When ZnV2O6 (C2/m) is measured, the smallest direct gap is 2.6 eV (powder, diffuse reflectance).
Task: estimate the DFT-r2SCAN result for ZnV2O6 [R3].
Answer: calculated least direct gap 2.65 eV

In experiments on LaGaO3 (Pnma), the band gap is 4.4 eV.
Q: What does DFT-HSE06 give for orthorhombic perovskite lanthanum gallate?
A: The calculated least direct gap is 5.51 eV.

Task: estimate the r²SCAN+rVV10 result for BCs2NaP2 [C2/m, #12].
Answer: calculated least direct gap 2.21 eV

Task: estimate the DFT-HSE06 result for Ge6Si [R-3, #148].
Answer: calculated least direct gap 1.35 eV

Q: What does DFT-HSE06 give for CrNaSe2 [R-3m, #166]?
A: The calculated least direct gap is 2.09 eV.

Experiment gives MgO3Zn2 (alloy, P63mc) a band gap of 3.99 eV (film, optical transmission).
Q: What does DFT-HSE06 give for MgO3Zn2 [Cmc21, #36]?
A: The calculated least direct gap is 3.41 eV, the density is 4.73 g/cm³ and the energy above competing phases is 25 meV/atom.

Q: What does DFT-r2SCAN give for GaO4YZn [R3m, #160]?
A: The calculated least direct gap is 3.03 eV.

Task: estimate the DFT-HSE06 result for C4CuN3 [P1, #1].
Answer: calculated least direct gap 3.72 eV

Q: What does DFT-HSE06 give for OSb2Sr4 [I4mm, #107]?
A: The calculated least direct gap is 1.71 eV.

Task: estimate the DFT-HSE06 result for CaLu2Te4 [P2/m, #10].
Answer: calculated least direct gap 1.22 eV

Q: What does DFT-HSE06 give for BaFS2Sb [Pc, #7]?
A: The calculated least direct gap is 2.27 eV and the calculated band gap with spin-orbit coupling is 2.20 eV.

Task: estimate the DFT-HSE06 result for Be3Pt2Se5 [I-4m2].
Answer: calculated least direct gap 2.13 eV

Q: What does DFT-HSE06 give for ordered NbO2I0.5Br0.5 [Pm, #6]?
A: The calculated least direct gap is 1.85 eV.

Q: What does DFT-r2SCAN give for BaBi2O4 [Cmme, #67]?
A: The calculated least direct gap is 2.78 eV.

Q: What does DFT-HSE06 give for In2Sn17 [P1, #1]?
A: The calculated least direct gap is 1.07 eV.

Q: What does HSE06+D3 give for Be2Li2Se3 [R-3m, #166]?
A: The calculated least direct gap is 2.02 eV, the density is 3.67 g/cm³ and the energy above competing phases is 214 meV/atom.

Task: estimate the DFT-HSE06 result for Sr2HgWO6 [C2/m].
Answer: calculated least direct gap 3.40 eV

When MgSe (F-43m) is measured, the band gap is 4.05 eV (zinc blende, 300 K).
Q: What does DFT-HSE06 give for zincblende magnesium selenide [F-43m, #216]?
A: The calculated least direct gap is 3.67 eV.

Q: What does DFT-r2SCAN give for KSCl5 [P1]?
A: The calculated least direct gap is 2.56 eV.

Task: estimate the DFT-HSE06 result for Br2O3TeZn2 [Pccn, #56].
Answer: calculated least direct gap 4.58 eV

Task: estimate the DFT-HSE06 result for BaCl3Li [Imma, #74].
Answer: calculated least direct gap 5.98 eV

Task: estimate the DFT-HSE06 result for AgCaSb [Pnma, #62].
Answer: calculated least direct gap 0.84 eV

As measured, HgIBr (alloy, Cmc21) has a band gap of 2.7 eV (approximate absorption edge from UV-vis diffuse reflectance).
Q: What does DFT-HSE06 give for HgIBr [Cc]?
A: The calculated least direct gap is 2.27 eV.

Q: What does DFT-HSE06 give for Ca2(CN2)F2 [P21/m]?
A: The calculated least direct gap is 5.85 eV and the density is 2.61 g/cm³.

Q: What does DFT-r2SCAN give for sodium tetrafluoroaluminate [P21/m, #11]?
A: The calculated least direct gap is 7.67 eV.

Task: estimate the DFT-HSE06 result for AlHSe2 [Pma2, #28].
Answer: calculated least direct gap 3.90 eV

Q: What does DFT-HSE06 give for FH2KMg [P4/mmm, #123]?
A: The calculated least direct gap is 4.92 eV.

Task: estimate the DFT-HSE06 result for Nb3S6Y [R32, #155].
Answer: calculated least direct gap 1.45 eV

In the lab, Ag3SI (α, Im-3m) shows an optical gap of 1.47 eV (298 K, quenched, photoacoustic spectroscopy).
Task: estimate the DFT-HSE06 result for gamma-silver sulfide iodide.
Answer: calculated least direct gap 1.96 eV

Task: estimate the DFT-HSE06 result for Li2Sn2Te3 [R-3m, #166].
Answer: calculated least direct gap 1.03 eV

Q: What does DFT-HSE06 give for CrLa2MnO6 [C2/m, #12]?
A: The calculated least direct gap is 2.98 eV.

Q: What does DFT-HSE06 give for KNaTe [P4/nmm, #129]?
A: The calculated least direct gap is 2.87 eV.